First-principles data

According to SCAN, LaGa₂Al₂ (I4/mmm, no. 139) has a density of states within about 0.2 eV of the Fermi level of 0.416 states/eV per atom. At the DFT-HSE06 level, ordered Sn₀.₁₂₅Si₀.₈₇₅ (Cm, no. 8) (-0.8% (001) biaxial strain) shows a theoretical band gap of 0.7 eV. At the DFT-r2SCAN level, Mg₂PtSi (P6₃/mmc, no. 194) (cell parameters taken from Mg₂PtAl) shows a resistivity from phonons at 300 K (in the basal plane) of 10.72 μΩ cm, a resistivity from phonons at 300 K (along c) of 83.92 μΩ cm, an electron-phonon coupling constant λ of 0.295 and an electrons' mean free path at 300 K of 14.95 nm. At the DFT-HSE06 level, GdAsO4 (I41/amd) (+3.38% shear strain between [110] and [001]) (remark: without LO-TO splitting) shows a highest zone-center phonon of 896 cm⁻¹. Experiment gives unstrained GdAsO4 (I41/amd) a highest zone-centre phonon of 887 cm⁻¹ (polarised Raman). At the DFT-PBEsol level, Y2LiSb4 (P-4m2) (on the lattice of Y2ZnSb4) shows a resistivity from phonons at 300 K (in the basal plane) of 16.68 μΩ cm, a resistivity from phonons at 300 K (along c) of 98.86 μΩ cm, an electron-phonon coupling constant λ of 0.449 and an electrons' mean free path at 300 K of 8.173 nm. According to HSEsol, SrRh₂B₂N (I4/mmm, no. 139) (at 2.5 GPa) has a lowest optical phonon at the zone centre (negative if imaginary) of 132.2 cm⁻¹. At the DFT (LDA) level, Hg₂Zn₄S₅Se (R3m, no. 160) (+2% (0001) biaxial strain) shows a theoretical band gap of 0.5 eV. According to DFT-HSE06, B₃As₂Sb (Imm2, no. 44) (under uniaxial strain of +3% in the [010] direction, other dimensions fixed) has a theoretical band gap of 1.3 eV. According to WC, LiZrCu₄ (F-43m, no. 216) has a formation energy of -0.1 eV per atom. According to DFT-PBEsol, GdIr2Ga2 (I4/mmm) (+2% uniaxial strain along [001]) has a density of states within about 0.2 eV of the Fermi level of 0.572 states/eV per atom, a spin polarisation near the Fermi level of -9.87 %, a largest spin moment on one atom of 7.020 μB, an energy relative to the unstrained cell of 2.979 meV/atom and a uniaxial stress, positive in tension of 2.484 GPa. According to DFT-HSE06, Zr₂N (P-3m1, no. 164) (remark: without LO-TO splitting) has a highest zone-center phonon of 512 cm⁻¹. According to DFT-r2SCAN, Li₂O (Pnma, no. 62) (under uniaxial strain of +1.6% in the [100] direction, other dimensions fixed) has a theoretical band gap of 6.7 eV. In the lab, unstrained Li2O (Fm-3m) shows an optical gap of 6.6 eV (optical absorption). At the RPA@r²SCAN level, B5N4As (I-4) shows a formation energy of -0.6 eV per atom. At the DFT-r2SCAN level, TiNbRu₃Al (Amm2, no. 38) shows a volume of 15 Å³ per atom. At the BEEF-vdW level, W₂IrCo (P4/mmm, no. 123) (cell parameters taken from W₂IrRh) shows a resistivity times mean free path, ρλ (in the basal plane) of 7.822 10⁻¹⁶ Ω m² and a resistivity times mean free path, ρλ (along c) of 12.80 10⁻¹⁶ Ω m². At the DFT-PBEsol level, WMnCrAl (F-43m) shows an elastic constant C12 of 176.7 GPa, an elastic constant C44 of 144.1 GPa, a largest spin moment on one atom of 1.217 μB, a Poisson's ratio (Hill average) of 0.284, a longitudinal speed of sound in a polycrystal of 6.203 km/s and a transverse speed of sound in a polycrystal of 3.406 km/s. According to DFT-PBEsol, Ag₃PdNi (P2/m, no. 10) has a lattice constant a of 4.802 Å, a lattice constant b of 2.777 Å, a lattice constant c of 11.32 Å, a density of 10.86 g/cm³, a mean distance to the nearest neighbour of 2.692 Å and a β of the conventional cell of 97.94 °. At the DFT-PBEsol level, CsKRbBiF₆ (R3, no. 146) shows an elastic constant C44 of 11.76 GPa, a highest zone-centre vibration of the computed cell of 430.0 cm⁻¹, a Poisson's ratio (Hill average) of 0.320, a longitudinal speed of sound in a polycrystal of 2.943 km/s, a transverse speed of sound in a polycrystal of 1.513 km/s and an elastic Debye temperature of 181.4 K. At the r²SCANh level, ZnHfO₃ (R3c, no. 161) shows a theoretical band gap of 5.2 eV. At the GW (G0W0@PBE) level, RbMgAuSe2 (Cmme) (on the lattice of RbMgAuTe2) shows a theoretical band gap of 3.0 eV. According to DFT-PBEsol, full-Heusler ZrRu₂Sn has a volume of 16 Å³ per atom. At the B1WC level, RuAl₃ (P4₂/mnm, no. 136) shows a theoretical band gap of 0.8 eV. According to r²SCAN+rVV10, CaReF6 (R-3) has a magnetic moment of 0.4 μB per atom. According to DFT-PBEsol, A-type La₂O₃ (uniaxial strain ∥ [11-20]: -1.5%) has a static dielectric constant of 26. When unstrained La2O3 (P-3m1) is measured, the static permittivity is 30 (approximate).